DFT results

[DFT-r2SCAN] tetragonal BeMg3P2O in P4/mmm, tetragonal: energy of formation = -1.0 eV/atom
[DFT-r2SCAN] BaTiAs2 in P63/mmc: theoretical band gap = 0.0 eV
[rVV10] trigonal W3ZrSe7Te in P3m1, trigonal: theoretical band gap = 0.0 eV
[DFT-r2SCAN] trigonal Al2Fe7 in P-3m1, trigonal, at 6 GPa: lattice constant a = 4.047 Å, lattice constant c = 7.374 Å, density = 7.063 g/cm³, mean distance to the nearest neighbour = 2.418 Å, shortest distance from Fe to its first shell of neighbours = 2.368 Å, longest distance from Fe to its first shell of neighbours = 2.882 Å
[SevenNet-l3i5 (machine-learned potential)] hexagonal Ti4N2AsSb in P-6m2, hexagonal (remark: doubtful: it relaxed to a cell whose proportions differ from the given one's by over 8%): volume = 14 Å³/atom
[DFT-PBEsol] Sc2ZnCdSn2 in Amm2: volume = 21 Å³/atom
[EV93] AlB2-type manganese diboride, +0.75% uniaxial strain along [1-100]: net moment = 0.0 μB/atom; vs experiment: unstrained MnB2 (AlB2 type, P6/mmm): saturation moment per atom 0.0833 μB (bulk magnetic measurements)
[PBEsol+D3] Bi4O4TeS in Cmmm (remark: doubtful: the gap is so narrow that the bands may be inverted): mean electron mass = 0.15 m_e
[HSE06+D3] S in P3221: volume = 27 Å³/atom; vs experiment: S (Fddd): volume 25.78 Å³/atom (diffraction)
[DFT-PBEsol] monoclinic potassium germyl (KGeH3) in P21/m, monoclinic: energy of formation = -0.1 eV/atom
[SOGGA] B2 AuMg in Pm-3m: volume = 17 Å³/atom; vs experiment: volume 17.31 Å³/atom (diffraction)
[DFT-HSE06] triclinic GaAl3La4O12 in P-1, triclinic: energy of formation = -3.3 eV/atom
[DFT-HSE06] trigonal lithium hexafluoroplumbate (Li2PbF6) in P-31m, trigonal: theoretical band gap = 5.6 eV
[DFT-r2SCAN] HgTl2F2 in I4/mmm: static permittivity = 11
[DFT-PBEsol] monoclinic yttrium niobate (YNbO4) in P2/c, monoclinic, -1.2% uniaxial strain along [100]: volume = 12 Å³/atom; vs experiment: unstrained YNbO4 (C2/c): volume 12.22 Å³/atom (diffraction)
[rVV10] rhombohedral SnCu2Br6 in R-3, rhombohedral, at 4 GPa (remark: without LO-TO splitting): top optical phonon = 218 cm-1